Computed values

- HfSnO4 (F-43m): PBEsol direction-averaged optical dielectric constant 2.293, static refractive index n(0) averaged over directions 1.514, Δn (n_e − n_o) 0.000
- ordered KCl0.5Br0.5 (#166), +1% biaxial strain in the (0001) plane, other dimensions held: HSE06@PBE computed energy band gap 5.67 eV
- cubic Ca3PCl3: PBE volume per atom 26.6 A^3/atom [experimental value: volume = 26.22 Å³/atom (diffraction)]
- ordered Zr0.5Ti0.5Si (#31), -0.8% biaxial strain in the (001) plane: PBEsol mean density of states in a window of roughly ±0.2 eV centred on E_F 0.304 states/eV per atom
- CaLaScO4 (#107): LDA (remark: doubtful) reciprocal of the direction-averaged inverse hole effective mass 1.557 mₑ
- LaScHf2O7 (#71), C2 order with 67% unlike pairs: SevenNet-0 (machine-learned potential) (remark: doubtful: the cells may differ in a second way, such as a distortion that only some of them made, so their differences needn't come from the stated change) Hill shear modulus 62.75 GPa, E_VRH 165.9 GPa, highest phonon frequency at q = 0 for the cell used in the calculation 669.6 cm⁻¹, configurational energy relative to the ordered C2 structure containing 100% unlike pairs -30.69 meV per atom
- Fe2RuPd2Ni3 (#25), -0.75% biaxial strain in the (010) plane: PBE mean density of states in a window of roughly ±0.2 eV centred on E_F 1.077 states/eV per atom, spin polarisation in the vicinity of the Fermi level -9.62 %, maximum atom-resolved spin moment 3.032 μB, strain-induced change in total energy 1.319 meV per atom, avg. in-plane stress (+ = tension) -1.979 GPa
- B4N3P (#38): PBEsol a 2.721 angstrom, lattice parameter b 5.511 angstrom, c-axis length 7.778 angstrom, density ρ 3.310 g/cc, mean nearest-neighbour distance 1.629 angstrom